Si substituting for Sn in kesterite CZTSe (1 in 4) was studied in LDA, where its computed energy separation between the highest filled and lowest empty states equals 0.000 eV.
Within PBE, a neutral Pt-on-Ag antisite in Sr2PtAgAs2 (P-6m2) (24-atom cell) (remark: doubtful: the average over energy may be far from the value at the Fermi level itself, and can even change the other way) is found to have a D(E) averaged from about 0.4 eV below to about 0.4 eV above E_F of 0.386 states/eV per atom.
Neutral W on the Mo site in WMoTe4 (P-6m2) (24-atom cell) was studied in HSEsol, where its computed width of the largest electronic gap close to E_F equals 1.186 eV and its computed energy separation between the highest filled and lowest empty states equals 1.186 eV.
Within PET-OMat-S (machine-learned potential), Li2In5Ag (I4/mmm) is found to have a heat of formation of -0.2 eV per atom.
The (1 0 0) facet of InScO3 (C2/m) (17.5 Å film) was studied in PBE, where its electron affinity χ equals 4.1 eV.
The (11-20) facet of Al2PAs (P3m1) (7.9 Å film) was studied in MACE-MPA-0 (machine-learned potential), where its surface energy per unit area equals 0.6 J/m².
As measured, BN (cubic, F-43m) has an electron affinity of -0.3 eV. A sheet of BN (P-6m2) (3 layers) was studied in LDA, where its electron affinity χ equals 1.8 eV.
The (11-20) facet of B4N3P (P3m1) (6.7 Å film) was studied in LDA, where its ionization potential equals 4.8 eV.
In the lab, GaN (P63mc) shows an electron affinity of 4.11 eV (n-type). Within HSE06@PBE, the (11-20) facet of gallium nitride (GaN) (R-3m) (9.4 Å film) is found to have an electron affinity χ of 3.5 eV.
Within r²SCAN+rVV10, Ti substituting for Ca (8-fold site) in Ca2SrMgSi2 (P2_1/c) (1 in 8) is found to have a computed energy separation between the highest filled and lowest empty states of 0.000 eV.
Experimentally, RuSi (P213) has a band gap of 0.26 eV (electrical transport). FeSi-type RuSi (P213) was studied in PBE, where its computed E_g equals 0.2 eV.
Br substituting for Cl (site 1 of 3) in NbCl4 (C2/m) (1 in 24) was studied in PBE+D3(BJ), where its a-axis length equals 11.79 Å, its unit-cell parameter b equals 6.822 Å, its lattice constant c equals 8.196 Å, its doped-site bond distance d_avg, averaged over the 2 nearest neighbours equals 2.669 Å and its ΔV/V (per-atom volumes) equals 0.889 %.